Calculated properties

| formula | space group | system | method | remark | result | experiment |
|---|---|---|---|---|---|---|
| cubic intermetallic Ce₃Pd₃Bi₄ | I4̄3d, #220 | - | vdW-DF-cx | - | formation energy per atom -0.79 eV/atom | - |
| wolframite nickel tungstate | - | - | r²SCANh | - | calculated energy band gap 3.57 eV | optical gap = 3.0 eV (from a Tauc plot that assumes an indirect gap, at room temperature, by optical absorption, on a platelet of compacted powder) |
| hcp cobalt | - | - | BEEF-vdW | - | unit-cell parameter a 2.511 angstrom; length of lattice vector c 4.058 angstrom | a = 2.502, c = 4.059 Å (α, hcp) |
| orthorhombic Pb₃(B₃O₇)(NO₃) | Pnma, #62 | single point on the r2SCAN geometry | HSE06 | - | calculated minimum vertical gap between the valence and conduction bands 4.51 eV | - |
| cubic zirconium dioxide | - | - | BEEF-vdW | without LO-TO splitting | highest-frequency Γ mode without LO–TO splitting 549 1/cm | ZrO2 (monoclinic, P21/c): highest zone-centre phonon = 753 cm⁻¹ (powder, Raman spectroscopy) |
| tetragonal thallium indium diselenide | - | - | rev-vdW-DF2 | - | isotropic shear modulus 14.5 GPa; aggregate Young's modulus 37.1 GPa; effective isotropic Poisson ratio 0.283; elastic constant C11 44.2 GPa; elastic constant C12 17.4 GPa; elastic constant C13 16.1 GPa | C11 = 42.11 GPa (single crystal, ultrasonic pulse-echo overlap), C12 = 12.59 GPa (single crystal, ultrasonic pulse-echo overlap), C13 = 8.93 GPa (single crystal, ultrasonic pulse-echo overlap) |
| 1T-TiS2 | P-3m1 | - | BLYP | it relaxed far from the starting structure | formation energy per atom -1.36 eV/atom | formation enthalpy = -407 kJ/mol, or -1.406 eV/atom (powder, thermochemical tables of Kubaschewski et al.) |
| orthorhombic Tb₄GaSbS₉ | Aea2, #41 | - | HSE06 | 4f levels left out | calculated minimum vertical gap between the valence and conduction bands 3.17 eV | band gap = 2.44 eV (orthorhombic) |
| hexagonal ferric selenite | P6₃/m, #176 | - | r2SCAN | - | cohesive energy (E_c) 4.12 eV/atom | - |
| hexagonal sodium beta-alumina | P6₃/mmc, #194 | - | HSEsol | - | calculated energy band gap 6.54 eV | band gap = 6.0 eV (β-alumina) |
| perovskite KTO | - | - | revTPSS | the highest polar mode's | ν_TO(Γ) 527 1/cm | - |
| triclinic niobium pentaiodide | P1̄, #2 | - | LDA | - | formation energy per atom -0.42 eV/atom | NbI5 (phase not stated): formation enthalpy = -270 kJ/mol (298 K) |